Calculated properties

PdAu (Pm-3m, No. 221) was studied in GGA-PBE, where its volume equals 17 Å³/atom.
Within LAK, Ba<sub>2</sub>TiSnO<sub>6</sub> (Fm-3m, No. 225) is found to have a volume of 14 Å³/atom.
Within GGA-PBE, Na<sub>3</sub>SbO<sub>3</sub> (I-43m, No. 217) is found to have a volume of 16 Å³/atom.
InGaAl2Sb4 (P-4m2) was studied in r²SCAN, where its volume equals 30 Å³/atom.
Cu<sub>2</sub>TlSe<sub>2</sub>O<sub>10</sub> (C2/m, No. 12) was studied in SevenNet-0 (machine-learned potential) (remark: doubtful: it relaxed to a cell whose proportions differ from the given one's by over 8%), where its volume equals 17 Å³/atom.
Within GGA-PBEsol, Ti2TaN3 (Immm) is found to have a volume of 10 Å³/atom.
SrAu<sub>5</sub> (P6/mmm, No. 191) was studied in AM05, where its volume equals 21 Å³/atom. In the lab, it shows a volume of 21.10 Å³/atom (diffraction).
Cd<sub>4</sub>ZnSeS<sub>4</sub> (Cm, No. 8) was studied in GGA-PBEsol, where its volume equals 24 Å³/atom.
Within GGA-PBEsol, beta′-NbRu (at 20 GPa) is found to have a volume of 14 Å³/atom. When NbRu (P4/mmm) at ambient pressure is measured, the volume is 15.88 Å³/atom (diffraction).
ordered In<sub>0.5</sub>Ga<sub>0.5</sub>N (P3m1, No. 156) (+3% biaxial strain in the (0001) plane) was studied in GFN1-xTB (tight binding), where its volume equals 16 Å³/atom.
ordered Nb<sub>0.5</sub>Ta<sub>0.5</sub> (Cmmm, No. 65) was studied in MACE-MPA-0 (machine-learned potential), where its volume equals 18 Å³/atom.
Within GGA-PBEsol, YSc2In2N5 (R-3m) is found to have a volume of 12 Å³/atom.
Li<sub>2</sub>CdPb (Fm-3m, No. 225) was studied in DFT-LDA, where its volume equals 18 Å³/atom. Experiment gives it a volume of 18.71 Å³/atom (diffraction).
Within GGA-PBEsol, TiMoN (I-4m2, No. 119) (-1% uniaxial strain along [001]) is found to have a volume of 12 Å³/atom.
Ba<sub>2</sub>TiPbO<sub>6</sub> (P4/mmm, No. 123) was studied in GGA-PBEsol, where its volume equals 14 Å³/atom.
breithauptite (NiSb) (P63/mmc) was studied in GGA-PBEsol, where its volume equals 17 Å³/atom. As measured, it has a volume of 17.22 Å³/atom (diffraction).